Relaxed structures from a DFT study of Sr on Sb's site in Sb2Se3 (Pnma)

They can include metastable forms and reference structures, such as a clean host or a free molecule. Learned potentials proposed many of the starting structures, and made any amorphous part.

A periodic cell (Sb23Se36Sr, charge -1), relaxed in r2SCAN+rVV10:
60
Lattice="0 0 -11.609 0 -11.9659 0 -12.0115 0 0" pbc="T T T"
Sb -4.277 -8.94 -11.179
Sb -4.29 -4.97 -11.163
Sb -4.273 -1.006 -11.182
Se -10.458 -8.841 -11.086
Se -10.455 -1.188 -11.105
Se -10.442 -5.021 -11.025
Se -6.659 -8.975 -10.108
Se -6.654 -4.984 -10.079
Se -6.66 -1.001 -10.119
Sb -11.622 -6.988 -9.716
Sb -11.627 -3.029 -9.736
Sr -0.084 -10.989 -9.595
Se -3.495 -10.963 -9.375
Se -3.463 -6.975 -9.358
Se -3.459 -2.978 -9.358
Se -9.508 -3.01 -8.065
Se -9.456 -10.976 -8.036
Se -9.501 -6.979 -8.049
Sb -5.638 -6.946 -7.797
Sb -5.633 -2.962 -7.792
Sb -5.671 -10.936 -7.726
Se -0.627 -8.978 -7.252
Se -0.635 -0.992 -7.251
Se -0.662 -4.978 -7.218
Se -4.45 -8.94 -6.432
Se -4.464 -4.948 -6.433
Se -4.449 -0.959 -6.426
Sb -10.208 -9.056 -6.303
Sb -10.214 -0.96 -6.314
Sb -10.289 -5.005 -6.223
Sb -1.718 -10.944 -5.305
Sb -1.744 -6.957 -5.341
Sb -1.751 -2.977 -5.338
Se -7.45 -11.007 -5.151
Se -7.519 -7.03 -5.174
Se -7.517 -3.014 -5.174
Se -11.33 -10.973 -4.299
Se -11.386 -6.972 -4.269
Se -11.395 -2.993 -4.263
Sb -6.302 -8.99 -3.796
Sb -6.388 -5.021 -3.8
Sb -6.291 -1.054 -3.803
Se -2.504 -8.957 -3.534
Se -2.542 -4.97 -3.548
Se -2.506 -0.981 -3.527
Se -8.505 -8.989 -2.265
Se -8.571 -4.994 -2.266
Se -8.5 -1.001 -2.268
Sb -0.349 -4.961 -2.036
Sb -0.305 -1.009 -1.956
Sb -0.31 -8.921 -1.937
Se -5.373 -10.969 -1.48
Se -5.366 -6.966 -1.487
Se -5.364 -3.01 -1.491
Se -1.575 -10.954 -0.676
Se -1.564 -6.945 -0.642
Se -1.561 -2.98 -0.644
Sb -7.758 -10.99 -0.434
Sb -7.788 -7.027 -0.443
Sb -7.786 -2.975 -0.443

A periodic cell (Sb23Se36Sr, charge +1), relaxed in r2SCAN+rVV10 with forces of up to 0.11 eV/Å left:
60
Lattice="0 0 -11.609 0 -11.9659 0 -12.0115 0 0" pbc="T T T"
Sb -4.215 -1.006 -11.266
Sb -4.303 -8.947 -11.242
Sb -4.249 -4.985 -11.188
Se -10.512 -8.818 -11.043
Se -10.436 -4.925 -10.929
Se -10.254 -0.865 -10.526
Se -6.56 -1.018 -10.179
Se -6.657 -8.97 -10.14
Se -6.623 -4.985 -10.117
Sb -11.676 -6.933 -9.715
Sr -0.323 -10.84 -9.549
Se -3.508 -10.966 -9.429
Se -3.453 -6.984 -9.393
Sb -11.665 -3.014 -9.444
Se -3.411 -2.991 -9.403
Se -9.45 -11.602 -8.617
Se -9.545 -6.992 -8.012
Se -9.469 -3.106 -7.967
Sb -5.658 -10.96 -7.764
Sb -5.615 -6.952 -7.834
Sb -5.569 -2.975 -7.821
Se -0.65 -1.008 -7.274
Se -0.724 -8.94 -7.212
Se -0.631 -4.964 -7.233
Se -4.468 -8.957 -6.448
Se -4.447 -4.971 -6.428
Se -4.445 -0.953 -6.424
Sb -10.238 -1.057 -6.322
Sb -10.241 -5.02 -6.202
Sb -10.396 -8.815 -6.122
Sb -1.734 -3.022 -5.376
Se -7.587 -11.01 -5.269
Sb -1.794 -10.884 -5.271
Sb -1.835 -6.945 -5.252
Se -7.56 -7.032 -5.215
Se -7.541 -3.036 -5.211
Se -11.406 -10.96 -4.263
Se -11.326 -7.037 -4.348
Se -11.357 -2.946 -4.305
Sb -6.395 -9.018 -3.862
Sb -6.435 -1.023 -3.866
Sb -6.407 -5.036 -3.811
Se -2.508 -8.916 -3.493
Se -2.401 -4.963 -3.49
Se -2.511 -1.021 -3.517
Se -8.558 -9.003 -2.274
Se -8.574 -4.988 -2.267
Se -8.587 -1.006 -2.242
Sb -0.291 -0.927 -2.171
Sb -0.235 -8.91 -1.824
Sb -0.226 -4.907 -1.817
Se -5.345 -3.011 -1.558
Se -5.36 -10.979 -1.527
Se -5.382 -6.987 -1.547
Se -1.545 -10.938 -0.73
Se -1.544 -6.889 -0.601
Se -1.363 -2.902 -0.566
Sb -7.736 -10.996 -0.464
Sb -7.781 -7.025 -0.476
Sb -7.704 -3.007 -0.449

A periodic cell (Sb23Se36Sr, atomic moments summing to 0.7 μB), relaxed in r2SCAN+rVV10:
60
Lattice="0 0 -11.609 0 -11.9659 0 -12.0115 0 0" pbc="T T T"
Sb -4.272 -8.956 -11.18
Sb -4.284 -4.986 -11.153
Sb -4.269 -1.018 -11.179
Se -10.45 -8.815 -11.074
Se -10.454 -1.139 -11.075
Se -10.424 -4.98 -11.013
Se -6.654 -8.986 -10.118
Se -6.646 -4.999 -10.071
Se -6.655 -1.017 -10.125
Sb -11.661 -6.948 -9.767
Sb -11.663 -2.997 -9.764
Sr -0.127 -10.953 -9.577
Se -3.488 -10.975 -9.382
Se -3.451 -6.993 -9.362
Se -3.448 -2.991 -9.361
Se -9.528 -6.963 -8.062
Se -9.526 -2.978 -8.068
Se -9.471 -10.939 -8.044
Sb -5.625 -6.959 -7.79
Sb -5.621 -2.974 -7.784
Sb -5.661 -10.946 -7.705
Se -0.66 -8.95 -7.24
Se -0.693 -4.961 -7.227
Se -0.66 -0.975 -7.241
Se -4.431 -8.957 -6.424
Se -4.452 -4.963 -6.428
Se -4.429 -0.969 -6.422
Sb -10.239 -8.999 -6.319
Sb -10.316 -4.958 -6.255
Sb -10.235 -0.922 -6.333
Sb -1.716 -10.931 -5.291
Sb -1.75 -6.938 -5.334
Sb -1.757 -2.967 -5.325
Se -7.455 -11.026 -5.165
Se -7.519 -7.052 -5.189
Se -7.514 -3.031 -5.191
Se -11.33 -10.956 -4.264
Se -11.385 -6.956 -4.251
Se -11.387 -2.979 -4.25
Sb -6.316 -9 -3.8
Sb -6.397 -5.034 -3.804
Sb -6.302 -1.068 -3.81
Se -2.499 -8.943 -3.514
Se -2.535 -4.961 -3.523
Se -2.493 -0.984 -3.507
Se -8.516 -9 -2.267
Se -8.577 -5.005 -2.272
Se -8.505 -1.016 -2.274
Sb -0.329 -4.965 -2.051
Sb -0.316 -8.937 -1.948
Sb -0.308 -1.011 -1.949
Se -5.369 -10.988 -1.492
Se -5.358 -6.981 -1.508
Se -5.364 -3.03 -1.504
Se -1.565 -10.96 -0.672
Se -1.539 -6.944 -0.635
Se -1.539 -2.98 -0.625
Sb -7.767 -7.041 -0.456
Sb -7.774 -2.986 -0.458
Sb -7.747 -11.005 -0.438

A periodic cell (Sb23Se36Sr, charge -1), relaxed in r2SCAN+rVV10 with forces of up to 0.10 eV/Å left:
60
Lattice="0 0 -11.609 0 -11.9659 0 -12.0115 0 0" pbc="T T T"
Sb -4.335 -9.028 -11.322
Sb -4.335 -0.922 -11.306
Sb -4.206 -4.965 -11.066
Se -10.553 -9.025 -10.97
Se -10.552 -1.02 -10.973
Se -10.491 -5.024 -10.94
Se -6.587 -4.982 -10.058
Se -6.588 -8.883 -10.032
Se -6.582 -1.074 -10.019
Sb -11.765 -11.006 -9.601
Sb -11.693 -6.983 -9.551
Sb -11.696 -3.056 -9.551
Se -3.442 -10.954 -9.447
Se -3.358 -6.968 -9.387
Se -3.371 -2.992 -9.366
Se -9.542 -10.982 -8.089
Se -9.481 -7.006 -8.067
Se -9.486 -2.998 -8.068
Sb -5.548 -10.946 -7.826
Sb -5.516 -6.963 -7.831
Sb -5.541 -2.974 -7.815
Se -0.634 -8.976 -7.29
Se -0.592 -4.991 -7.34
Se -0.632 -0.998 -7.296
Se -4.415 -8.97 -6.416
Se -4.398 -4.956 -6.372
Se -4.422 -0.951 -6.421
Sb -10.221 -5.008 -6.25
Sb -10.252 -8.991 -6.24
Sb -10.252 -1.022 -6.242
Sb -1.758 -10.948 -5.372
Sb -1.748 -2.974 -5.351
Se -7.509 -6.998 -5.251
Sb -1.742 -6.966 -5.344
Se -7.602 -10.992 -5.165
Se -7.508 -3.015 -5.243
Se -11.363 -10.973 -4.338
Se -11.344 -6.984 -4.338
Se -11.347 -2.998 -4.349
Sb -6.353 -5.012 -3.924
Sb -6.497 -9.01 -3.717
Sb -6.494 -0.998 -3.724
Se -2.485 -8.947 -3.56
Se -2.492 -1.001 -3.567
Se -2.449 -4.971 -3.541
Se -8.678 -8.871 -2.263
Se -8.553 -4.988 -2.296
Se -8.676 -1.109 -2.267
Sb -0.297 -8.922 -2
Sb -0.309 -0.967 -2.002
Sb -0.285 -4.944 -1.947
Se -5.371 -10.968 -1.482
Se -5.392 -6.987 -1.54
Se -5.39 -2.981 -1.528
Se -1.498 -10.926 -0.669
Se -1.505 -6.936 -0.651
Se -1.513 -2.951 -0.649
Sb -7.776 -6.973 -0.514
Sb -7.782 -3.017 -0.524
Sr -8.125 -10.979 -0.036

A periodic cell (Sb23Se36Sr, charge +1), relaxed in r2SCAN+rVV10:
60
Lattice="0 0 -11.609 0 -11.9659 0 -12.0115 0 0" pbc="T T T"
Sr -8.319 -11.137 -11.286
Sb -4.229 -8.906 -11.179
Sb -4.258 -4.925 -11.233
Se -10.582 -9.036 -11.054
Se -10.49 -5.02 -10.995
Se -10.695 -1.059 -11.015
Sb -4.244 -1.025 -10.909
Se -6.614 -4.952 -10.098
Se -6.56 -8.896 -9.994
Se -6.582 -1.105 -9.839
Sb -11.822 -10.988 -9.608
Sb -11.662 -6.993 -9.603
Sb -11.737 -3.095 -9.575
Se -3.398 -6.957 -9.414
Se -3.408 -10.954 -9.293
Se -3.403 -2.949 -9.278
Se -9.578 -10.998 -8.151
Se -9.479 -7.011 -8.106
Se -9.515 -3.003 -8.099
Sb -5.618 -6.875 -7.909
Sb -5.629 -11.036 -7.817
Sb -5.619 -2.977 -7.625
Se -0.608 -5.016 -7.359
Se -0.642 -8.976 -7.346
Se -0.636 -1.008 -7.327
Se -4.408 -8.899 -6.545
Se -4.351 -4.989 -6.431
Sb -10.28 -8.98 -6.279
Sb -10.243 -4.998 -6.278
Sb -10.271 -1.05 -6.274
Se -4.472 -0.944 -6.341
Sb -1.732 -10.971 -5.394
Sb -1.722 -6.959 -5.359
Sb -1.75 -2.992 -5.374
Se -7.552 -10.914 -5.245
Se -7.55 -6.961 -5.246
Se -7.499 -3.022 -5.192
Se -11.357 -10.983 -4.356
Se -11.322 -6.995 -4.365
Se -11.345 -2.999 -4.388
Sb -6.069 -8.924 -4.303
Sb -6.334 -4.976 -3.857
Sb -6.518 -0.905 -3.678
Se -2.498 -8.953 -3.603
Se -2.464 -4.98 -3.57
Se -2.529 -1.008 -3.605
Se -8.51 -5.102 -2.28
Se -8.736 -1.086 -2.273
Se -7.848 -9.301 -2.03
Sb -0.362 -8.949 -2.003
Sb -0.314 -4.943 -1.952
Sb -0.378 -0.961 -2.017
Se -5.898 -10.631 -1.615
Se -5.413 -2.946 -1.532
Se -5.23 -6.914 -1.395
Se -1.624 -10.924 -0.725
Se -1.536 -6.933 -0.665
Se -1.569 -2.965 -0.669
Sb -7.859 -3.048 -0.645
Sb -7.586 -7.013 -0.293

A periodic cell (Sb47Se72Sr, atomic moments summing to 0.7 μB), relaxed in r2SCAN+rVV10:
120
Lattice="0 11.9659 11.609 0 11.9659 -11.609 -12.0115 0 11.609" pbc="T T T"
Sr -0.146 12.98 -9.611
Se -0.648 10.952 -7.307
Se -0.647 14.999 -7.302
Sb -1.751 8.969 -5.351
Sb -1.709 12.981 -5.385
Sb -6.322 10.955 -3.837
Se -2.54 6.988 -3.566
Se -2.521 10.995 -3.568
Se -2.518 14.955 -3.568
Se -8.511 10.986 -2.301
Sb -0.355 7.036 -2.039
Sb -0.356 10.995 -2.014
Sb -0.354 14.957 -2.014
Sb -0.347 18.916 -2.034
Sb -0.313 3.046 -1.948
Se -5.358 8.996 -1.53
Se -5.377 12.975 -1.509
Se -5.363 16.957 -1.531
Se -1.562 5.041 -0.658
Se -1.558 20.918 -0.662
Se -1.532 9.013 -0.645
Se -1.534 12.982 -0.633
Se -1.533 16.948 -0.65
Sb -7.76 9.008 -0.487
Sb -7.76 12.963 -0.458
Sb -4.264 7.021 0.427
Sb -4.267 10.991 0.419
Sb -4.271 14.974 0.419
Sb -4.265 18.942 0.427
Se -10.481 10.815 0.485
Se -6.645 7.004 1.483
Se -6.661 10.978 1.467
Se -6.664 14.966 1.468
Se -3.459 5.013 2.219
Se -3.475 9.006 2.236
Se -3.49 12.978 2.231
Se -3.476 16.951 2.235
Se -3.464 20.941 2.218
Se -9.483 8.991 3.483
Se -9.456 12.976 3.502
Se -9.488 16.97 3.489
Sb -5.626 5.013 3.785
Sb -5.643 8.999 3.811
Sb -5.66 12.985 3.812
Sb -5.645 16.974 3.81
Sb -5.632 20.963 3.778
Se -0.659 7.001 4.322
Se -0.635 10.993 4.319
Se -0.635 14.967 4.315
Se -0.654 18.958 4.316
Se -4.43 22.944 5.149
Se -4.43 3.024 5.154
Se -4.457 7.005 5.156
Sb -10.225 11.044 5.217
Se -4.468 10.992 5.171
Sb -10.224 14.916 5.217
Se -4.466 14.975 5.167
Se -4.46 18.97 5.152
Sb -10.284 7.033 5.337
Sb -10.291 18.93 5.342
Sb -1.729 9.004 6.234
Sb -1.731 16.959 6.229
Sb -1.744 5.028 6.264
Sb -1.737 12.981 6.307
Se -7.49 0.997 6.396
Se -7.523 4.981 6.409
Se -7.538 8.981 6.407
Se -7.504 12.969 6.437
Se -7.536 16.95 6.405
Se -7.526 20.948 6.405
Se -11.36 5.007 7.305
Se -11.382 8.989 7.31
Se -11.341 12.977 7.267
Se -11.375 16.964 7.311
Sb -6.324 3 7.778
Sb -6.359 6.979 7.761
Sb -6.334 10.962 7.769
Sb -6.328 14.966 7.772
Sb -6.359 18.949 7.754
Se -2.534 7.002 8.046
Se -2.509 10.968 8.058
Se -2.514 14.991 8.055
Se -8.514 2.993 9.316
Se -8.535 7.001 9.32
Se -8.521 10.976 9.334
Se -8.517 14.976 9.333
Se -8.532 18.949 9.319
Sb -0.303 10.932 9.658
Se -5.35 8.97 10.1
Se -5.356 12.977 10.087
Se -5.348 16.985 10.1
Se -1.577 12.969 10.893
Sb -7.765 4.965 11.127
Sb -7.741 8.97 11.138
Sb -7.741 12.968 11.131
Sb -7.737 16.968 11.139
Sb -4.267 10.959 12.007
Sb -4.268 15.001 12.009
Se -10.482 3.182 12.086
Se -10.44 7.092 12.18
Se -10.46 10.993 12.229
Se -10.459 14.956 12.226
Se -10.439 18.866 12.18
Se -6.644 6.984 13.094
Se -6.638 10.981 13.081
Se -6.637 14.971 13.084
Sb -11.639 5.062 13.43
Sb -11.638 20.906 13.436
Sb -11.655 9.021 13.582
Sb -11.65 12.981 13.585
Sb -11.65 16.942 13.581
Se -3.474 12.977 13.815
Se -9.493 8.987 15.168
Se -9.484 12.979 15.167
Se -9.487 16.971 15.166
Sb -5.624 12.986 15.466
Sb -10.269 10.986 16.975
Sb -10.27 14.976 16.973
Se -11.357 8.983 18.915
Se -11.346 12.979 18.934

A periodic cell (Sb47Se72Sr, charge -1), relaxed in r2SCAN+rVV10:
120
Lattice="0 11.9659 11.609 0 11.9659 -11.609 -12.0115 0 11.609" pbc="T T T"
Sr -0.11 12.961 -9.62
Se -0.618 10.942 -7.303
Se -0.617 14.977 -7.301
Sb -1.734 8.945 -5.352
Sb -1.69 12.961 -5.387
Sb -6.309 10.948 -3.826
Se -2.53 6.966 -3.565
Se -2.514 10.979 -3.566
Se -2.512 14.943 -3.567
Se -8.493 10.97 -2.29
Sb -0.34 7.014 -2.038
Sb -0.344 10.974 -2.02
Sb -0.344 14.94 -2.019
Sb -0.337 18.899 -2.037
Sb -0.29 3.027 -1.939
Se -5.35 8.976 -1.525
Se -5.365 12.961 -1.503
Se -5.352 16.944 -1.522
Se -1.545 5.016 -0.66
Se -1.544 20.9 -0.66
Se -1.516 8.992 -0.646
Se -1.518 12.959 -0.631
Se -1.516 16.927 -0.647
Sb -7.755 8.996 -0.472
Sb -7.748 12.957 -0.446
Sb -4.248 7.003 0.422
Sb -4.252 10.972 0.42
Sb -4.25 14.955 0.42
Sb -4.247 18.927 0.424
Se -10.471 10.794 0.48
Se -6.626 6.983 1.482
Se -6.645 10.967 1.466
Se -6.644 14.953 1.468
Se -3.454 4.996 2.219
Se -3.468 8.986 2.236
Se -3.484 12.96 2.236
Se -3.467 16.937 2.237
Se -3.454 20.93 2.219
Se -9.455 8.961 3.494
Se -9.434 12.959 3.504
Se -9.453 16.957 3.493
Sb -5.624 4.989 3.778
Sb -5.643 8.976 3.807
Sb -5.66 12.963 3.816
Sb -5.642 16.951 3.807
Sb -5.626 20.94 3.776
Se -0.634 6.985 4.327
Se -0.618 10.973 4.316
Se -0.618 14.947 4.316
Se -0.635 18.934 4.328
Se -4.45 6.981 5.15
Se -4.451 18.943 5.149
Se -4.423 22.922 5.149
Se -4.422 3.002 5.152
Sb -10.187 11.023 5.227
Se -4.455 10.967 5.16
Sb -10.186 14.894 5.228
Se -4.454 14.953 5.159
Sb -10.264 7.011 5.351
Sb -10.263 18.908 5.351
Sb -1.721 8.99 6.23
Sb -1.722 16.93 6.231
Sb -1.732 5.012 6.256
Sb -1.736 12.964 6.312
Se -7.477 0.993 6.403
Se -7.51 4.978 6.412
Se -7.517 8.974 6.414
Se -7.481 12.957 6.443
Se -7.515 16.942 6.412
Se -7.509 20.94 6.412
Se -11.355 4.988 7.306
Se -11.373 8.965 7.313
Se -11.322 12.96 7.263
Se -11.371 16.955 7.313
Sb -6.312 2.998 7.781
Sb -6.344 6.969 7.77
Sb -6.311 10.952 7.781
Sb -6.31 14.956 7.779
Sb -6.344 18.941 7.768
Se -2.527 6.986 8.046
Se -2.504 10.95 8.056
Se -2.505 14.969 8.06
Se -8.496 2.979 9.319
Se -8.514 6.987 9.33
Se -8.498 10.96 9.34
Se -8.496 14.955 9.34
Se -8.515 18.931 9.328
Sb -0.291 10.919 9.664
Se -5.338 8.955 10.104
Se -5.344 12.96 10.092
Se -5.338 16.962 10.104
Se -1.577 12.958 10.887
Sb -7.758 4.948 11.139
Sb -7.729 12.956 11.139
Sb -7.726 8.96 11.152
Sb -7.727 16.953 11.151
Sb -4.251 10.942 12.002
Sb -4.247 14.985 12.002
Se -10.474 3.163 12.091
Se -10.429 7.081 12.185
Se -10.446 10.981 12.233
Se -10.444 14.94 12.234
Se -10.428 18.843 12.185
Se -6.626 6.97 13.093
Se -6.617 10.97 13.086
Se -6.615 14.953 13.083
Sb -11.599 20.885 13.448
Sb -11.598 5.042 13.45
Sb -11.627 9.002 13.595
Sb -11.628 12.962 13.596
Sb -11.624 16.924 13.593
Se -3.463 12.96 13.81
Se -9.467 8.969 15.169
Se -9.466 12.961 15.174
Se -9.467 16.951 15.17
Sb -5.618 12.966 15.462
Sb -10.255 10.963 16.985
Sb -10.257 14.956 16.988
Se -11.354 8.967 18.914
Se -11.34 12.96 18.923

A periodic cell (Sb47Se72Sr, charge +1), relaxed in r2SCAN+rVV10:
120
Lattice="0 11.9659 11.609 0 11.9659 -11.609 -12.0115 0 11.609" pbc="T T T"
Sr -0.324 13.102 -9.532
Se -0.647 10.94 -7.271
Se -0.71 15.022 -7.226
Sb -1.767 8.962 -5.312
Sb -1.756 13.002 -5.249
Sb -6.385 10.954 -3.789
Se -2.529 6.998 -3.512
Se -2.527 10.974 -3.501
Se -2.513 15.003 -3.484
Se -8.559 10.974 -2.208
Sb -0.329 7.007 -1.976
Sb -0.327 10.989 -1.977
Sb -0.305 14.949 -1.934
Sb -0.283 3.041 -1.824
Sb -0.267 18.981 -1.789
Se -5.348 8.963 -1.514
Se -5.347 12.958 -1.484
Se -5.358 16.956 -1.495
Se -1.57 5.046 -0.618
Se -1.51 8.992 -0.611
Se -1.509 12.983 -0.608
Se -1.501 16.963 -0.551
Se -1.365 21.004 -0.531
Sb -7.707 8.967 -0.415
Sb -7.725 12.958 -0.426
Sb -4.198 10.964 0.42
Sb -4.25 6.975 0.455
Sb -4.251 14.967 0.452
Sb -4.24 18.949 0.452
Se -10.256 11.098 1.118
Se -6.633 6.974 1.505
Se -6.563 10.949 1.477
Se -6.634 14.963 1.507
Se -3.472 4.983 2.244
Se -3.439 8.967 2.248
Se -3.455 12.961 2.245
Se -3.457 20.949 2.248
Se -3.468 16.959 2.264
Se -9.433 12.326 3.015
Se -9.514 17.001 3.559
Se -9.423 8.805 3.685
Sb -5.621 4.994 3.826
Sb -5.596 8.978 3.83
Sb -5.637 12.953 3.8
Sb -5.648 16.96 3.809
Sb -5.623 20.944 3.812
Se -0.646 7.033 4.377
Se -0.647 10.983 4.36
Se -0.649 14.949 4.372
Se -0.62 18.922 4.357
Se -4.438 3.004 5.201
Se -4.432 6.974 5.202
Se -4.443 10.979 5.187
Se -4.484 14.947 5.175
Se -4.472 18.946 5.191
Se -4.458 22.935 5.215
Sb -10.224 10.877 5.257
Sb -10.21 19.035 5.274
Sb -10.29 6.878 5.525
Sb -10.409 15.152 5.509
Sb -1.701 8.964 6.225
Sb -1.783 5.064 6.33
Sb -1.766 13.012 6.284
Sb -1.8 16.905 6.346
Se -7.518 1.008 6.441
Se -7.519 8.962 6.435
Se -7.601 12.952 6.374
Se -7.564 16.944 6.415
Se -7.551 20.941 6.442
Se -7.511 4.986 6.458
Se -11.37 8.993 7.318
Se -11.296 16.958 7.269
Se -11.405 4.959 7.36
Se -11.368 12.99 7.356
Sb -6.401 14.933 7.746
Sb -6.333 2.999 7.831
Sb -6.336 6.972 7.825
Sb -6.398 10.985 7.756
Sb -6.389 18.94 7.8
Se -2.416 6.982 8.145
Se -2.533 10.952 8.085
Se -2.525 14.967 8.115
Se -8.516 2.98 9.373
Se -8.519 6.985 9.358
Se -8.54 10.971 9.362
Se -8.545 14.951 9.363
Se -8.543 18.946 9.382
Sb -0.329 11 9.453
Se -5.348 8.986 10.106
Se -5.371 12.965 10.119
Se -5.373 16.942 10.106
Se -1.575 12.965 10.907
Sb -7.754 4.966 11.173
Sb -7.729 8.974 11.168
Sb -7.751 12.963 11.174
Sb -7.753 16.944 11.174
Sb -4.273 10.964 12.013
Sb -4.302 14.975 12.006
Se -10.525 3.19 12.181
Se -10.439 7.096 12.213
Se -10.46 11.008 12.253
Se -10.458 14.949 12.272
Se -10.441 18.918 12.338
Se -6.621 6.993 13.115
Se -6.631 10.975 13.104
Se -6.654 14.96 13.113
Sb -11.649 5.098 13.493
Sb -11.674 9.035 13.569
Sb -11.655 12.975 13.626
Sb -11.652 16.926 13.648
Se -3.522 12.969 13.841
Sb -11.622 20.863 13.833
Se -9.485 9.04 15.151
Se -9.482 12.976 15.194
Se -9.476 16.926 15.231
Sb -5.652 12.971 15.52
Sb -10.279 11.005 17.032
Sb -10.251 14.949 16.987
Se -11.357 8.999 18.956
Se -11.391 12.969 18.96

A periodic cell (Sb23Se36Sr, charge +1), relaxed in r2SCAN+rVV10 with forces of up to 0.15 eV/Å left:
60
Lattice="0 0 -11.609 0 -11.9659 0 -12.0115 0 0" pbc="T T T"
Sb -4.263 -8.918 -11.338
Sb -4.252 -0.993 -11.328
Sb -4.228 -4.963 -11.118
Se -10.411 -1.125 -11.084
Se -10.387 -8.831 -11.046
Se -10.443 -4.989 -11.028
Se -6.62 -8.948 -10.196
Se -6.662 -4.967 -10.213
Se -6.604 -0.967 -10.185
Sb -11.636 -2.971 -9.769
Sr -0.045 -10.949 -9.666
Sb -11.61 -6.986 -9.721
Se -3.337 -10.939 -9.561
Se -3.467 -6.956 -9.412
Se -3.463 -2.966 -9.411
Sb -5.521 -10.916 -8.051
Se -9.523 -2.956 -8.069
Se -9.503 -6.97 -8.032
Sb -5.644 -6.939 -7.816
Sb -5.655 -2.934 -7.837
Se -8.564 -10.891 -7.35
Se -0.587 -8.995 -7.282
Se -0.669 -4.947 -7.285
Se -0.618 -0.906 -7.294
Se -4.49 -8.947 -6.506
Se -4.478 -4.929 -6.468
Se -4.533 -0.922 -6.506
Sb -10.27 -4.959 -6.331
Sb -10.3 -8.807 -6.071
Sb -10.322 -1.127 -6.129
Sb -1.774 -10.906 -5.361
Sb -1.779 -6.879 -5.42
Sb -1.801 -2.951 -5.407
Se -7.539 -6.986 -5.231
Se -7.541 -3.013 -5.228
Se -7.911 -10.995 -5.031
Se -11.42 -10.933 -4.267
Se -11.399 -6.903 -4.329
Se -11.41 -2.971 -4.34
Sb -6.35 -8.878 -3.804
Sb -6.391 -4.997 -3.846
Sb -6.338 -1.128 -3.81
Se -2.523 -8.889 -3.583
Se -2.496 -4.928 -3.603
Se -2.51 -0.986 -3.574
Se -8.547 -8.971 -2.307
Se -8.588 -4.968 -2.31
Se -8.533 -0.966 -2.306
Sb -0.333 -8.904 -2.039
Sb -0.294 -0.97 -2.033
Sb -0.353 -4.943 -1.942
Se -5.401 -6.99 -1.66
Se -5.399 -2.951 -1.654
Se -5.366 -10.946 -1.545
Se -1.54 -10.931 -0.751
Se -1.562 -6.91 -0.655
Se -1.545 -2.955 -0.652
Sb -7.749 -10.956 -0.462
Sb -7.8 -6.989 -0.508
Sb -7.792 -2.978 -0.504

A periodic cell (Sb23Se36Sr, charge +1), relaxed in r2SCAN+rVV10 with forces of up to 0.15 eV/Å left:
60
Lattice="0 0 -11.609 0 -11.9659 0 -12.0115 0 0" pbc="T T T"
Sb -4.274 -9.017 -11.278
Sb -4.261 -1.009 -11.258
Sb -4.195 -5.013 -11.072
Se -10.396 -5.024 -10.968
Se -10.391 -1.141 -10.974
Se -10.381 -8.896 -10.944
Se -6.658 -5.022 -10.266
Se -6.641 -8.987 -10.176
Se -6.635 -1.067 -10.175
Sb -11.585 -3.023 -9.682
Sr -0.096 -10.995 -9.564
Sb -11.569 -7.01 -9.641
Se -3.41 -10.993 -9.486
Se -3.45 -6.978 -9.396
Se -3.448 -3.054 -9.392
Se -9.499 -3.001 -7.962
Se -9.474 -6.989 -7.945
Sb -5.54 -10.971 -7.789
Sb -5.609 -6.987 -7.773
Sb -5.615 -2.984 -7.776
Se -8.974 -10.944 -7.491
Se -0.568 -9.015 -7.194
Se -0.653 -4.981 -7.179
Se -0.598 -0.963 -7.184
Se -4.348 -8.952 -6.511
Se -4.35 -1.032 -6.51
Se -4.446 -4.979 -6.426
Sb -10.262 -5 -6.211
Sb -10.269 -8.881 -6.027
Sb -10.291 -1.135 -6.039
Se -7.511 -11.037 -5.522
Sb -1.733 -10.947 -5.257
Sb -1.761 -6.921 -5.299
Sb -1.77 -2.994 -5.311
Se -7.475 -7.042 -5.21
Se -7.483 -3.053 -5.21
Se -11.371 -10.969 -4.178
Se -11.395 -6.954 -4.212
Se -11.4 -3.012 -4.223
Sb -6.358 -5.046 -3.809
Sb -6.394 -8.914 -3.695
Sb -6.422 -1.158 -3.716
Se -2.506 -8.937 -3.485
Se -2.511 -4.97 -3.5
Se -2.501 -1.007 -3.483
Se -8.602 -9.073 -2.281
Se -8.591 -5.032 -2.321
Se -8.61 -0.983 -2.283
Sb -0.316 -8.93 -1.934
Sb -0.34 -4.975 -1.898
Sb -0.296 -1.014 -1.946
Se -5.436 -7.123 -1.72
Se -5.438 -2.919 -1.735
Se -5.38 -11.006 -1.469
Se -1.536 -10.966 -0.657
Se -1.529 -6.943 -0.566
Se -1.524 -2.991 -0.57
Sb -7.824 -7.06 -0.498
Sb -7.822 -3.025 -0.509
Sb -7.756 -11.022 -0.357
